## CsVSbI6 (P312)
r2SCAN+U+rVV10 results
mean spins with what they induce (V): 3 μB

## FeZr₄ (I4/m, tetragonal)
DFT (r2SCAN) results
electrons per atom (filled shells, Zr 4d): 3.1
band centre from the Fermi level (filled shells, Zr 4d): -1.58 eV
electrons per atom (filled shells, Fe 3d): 6.9
band centre from the Fermi level (filled shells, Fe 3d): -1.78 eV

## VInTe₃ (P2₁/m, monoclinic)
r2SCAN+rVV10 results
formation energy: -0.45 eV per atom

## Bi₃AlSr₃ (Cmce, orthorhombic)
r2SCAN+rVV10 results
volume: 35.8 Å³ per atom

## IrFeMn₂P₂ (Pmc2₁, orthorhombic)
DFT (r2SCAN) results
calculated band gap with spin-orbit coupling: 0.00 eV

## Ga₃Pd₂Ce (P6/mmm, hexagonal)
DFT (r2SCAN) results
mean Bader charge (Ce): 1.52 e
mean Bader charge (Pd): -0.76 e
mean Bader charge (Ga): 0.00 e

## BiCuW2O8 (P-1)
hybrid DFT (HSE06) results
calculated band gap: 2.37 eV
measured: smallest direct gap = 1.97 eV (triclinic, powder, steady-state photoluminescence)

## Zn₁₆AuLa₂ (R3m, rhombohedral)
DFT (r2SCAN) results
electrons per atom (filled shells, Zn 3d): 10
band centre from the Fermi level (filled shells, Zn 3d): -7.61 eV